[HSE06] hexagonal YZn3Al2 (P6/mmm): density of states within about 0.2 eV of the Fermi level = 0.447 states/eV per atom, shear modulus (Hill average) = 36.26 GPa, Young's modulus (Hill average) = 92.81 GPa, elastic constant C11 = 112.6 GPa, elastic constant C12 = 39.45 GPa, elastic constant C13 = 44.37 GPa
[r²SCAN] orthorhombic PtCu3 (Cmmm), at the lattice parameters of PtPd3: density of states within about 0.2 eV of the Fermi level = 0.408 states/eV per atom, mean Fermi velocity = 6.365 10⁵ m/s, Drude plasma energy (mean over directions) = 5.867 eV, resistivity times mean free path, ρλ (mean over directions) = 10.57 10⁻¹⁶ Ω m²
[optB88-vdW] TiPt2Se4Te2 (P-3m1): density of states within about 0.2 eV of the Fermi level = 0.436 states/eV per atom, spin polarisation near the Fermi level = 26.55 %, largest spin moment on one atom = 0.168 μB
[LDA] tetragonal ZnTl2 (I4/mcm): density of states within about 0.2 eV of the Fermi level = 0.415 states/eV per atom
[HSE06] ZrTiCu (Imma): density of states within about 0.2 eV of the Fermi level = 1.060 states/eV per atom
[HSE06] Ti2WNi (Fm-3m), +1% uniaxial strain along [001]: density of states within about 0.2 eV of the Fermi level = 0.309 states/eV per atom, mean Fermi velocity = 3.864 10⁵ m/s, energy relative to the unstrained cell = 1.087 meV/atom, uniaxial stress, positive in tension = 2.478 GPa
[r2SCAN+rVV10] SnCu (R-3m): density of states within about 0.2 eV of the Fermi level = 0.333 states/eV per atom, energy relative to the P63/mmc structure = 198.7 meV/atom
[vdW-DF-cx] Cu2GeS3 (Imm2), -2.25% uniaxial strain along [010], other dimensions held: density of states within about 0.2 eV of the Fermi level = 0.091 states/eV per atom, energy relative to the unstrained cell = 3.922 meV/atom, uniaxial stress, positive in tension = -3.037 GPa
[rev-vdW-DF2] rock-salt indium(II) selenide (Fm-3m), +3% axial strain along [001] at fixed cross-section: density of states within about 0.2 eV of the Fermi level = 0.490 states/eV per atom, mean Fermi velocity = 8.330 10⁵ m/s, energy relative to the unstrained cell = 4.406 meV/atom, uniaxial stress, positive in tension = 1.540 GPa
[MS-PBEl] YAgSi (P63mc), on the lattice of YAgGe: density of states within about 0.2 eV of the Fermi level = 0.148 states/eV per atom
[rSCAN] tetragonal SrZn2Al2 (P4/mmm): density of states within about 0.2 eV of the Fermi level = 0.284 states/eV per atom
[rev-vdW-DF2] Mo4C3Si (Pmm2): density of states within about 0.2 eV of the Fermi level = 0.351 states/eV per atom
[HSE06] Cu2Sb-type manganese aluminum germanide, biaxial ε_∥ = -1%, (110) plane: density of states within about 0.2 eV of the Fermi level = 0.271 states/eV per atom, spin polarisation near the Fermi level = -19.15 %, largest spin moment on one atom = 3.807 μB; vs measured: unstrained MnAlGe (P4/nmm): ordered moment = 1.4 μB (powder, for Mn, neutron diffraction)
[optB86b-vdW] rhombohedral Ti2GaN (R-3m), under 5 GPa: density of states within about 0.2 eV of the Fermi level = 0.399 states/eV per atom, mean Fermi velocity = 3.439 10⁵ m/s
[MS-PBEl] monoclinic LaZnAl (C2/m), at the lattice parameters of LaNiAl (remark: doubtful: a control may not isolate what it is meant to, or may not be quite as described): density of states within about 0.2 eV of the Fermi level = 0.385 states/eV per atom
[r²SCAN] CrAgTe4 (P2/m) (remark: not the ground state): density of states within about 0.2 eV of the Fermi level = 0.290 states/eV per atom, spin polarisation near the Fermi level = -18.45 %, largest spin moment on one atom = 3.192 μB